Calculated properties

compound	symmetry	method	bulk modulus [GPa]	experiment
TiReSi	P-62m	DFT-r2SCAN	238	-
Ag₄₀Au₁₅Al	P1	DFT-r2SCAN	114	-
Bi₂Se₃ (bismuth selenide)	R-3m	DFT (LDA)	44	bulk modulus = 32.9 GPa (powder, equation-of-state fit)
NbIn31Sn16S16	P2	r²SCAN+rVV10	45	-
BaCoO₂	P3₁21	DFT-r2SCAN	91	-
Y3BiTe2	Immm	r²SCAN+rVV10	65	-
As₂Te₂Se	R-3m	r²SCAN+D4	33	-
Nb3Ge2	P4/mbm	DFT-PBEsol	192	-
Rb₃FeS₃	Cmce	DFT-r2SCAN	20	-
Sr₃La(CN₂)₂F₅	Cm	r²SCAN+rVV10	86	-
LiRh₂Bi	Fm-3m	DFT-r2SCAN	142	-
TcFe₅Ga₄	Pmmm	DFT-r2SCAN	145	-
Y₂AuSe	Cmcm	DFT-r2SCAN	84	-
ScAgIn2	P4/mmm	DFT-PBEsol	81	-
ThRhAl	P-62m	DFT-r2SCAN	124	-
CeNi₂Si₃	I4/mmm	DFT-PBEsol	146	-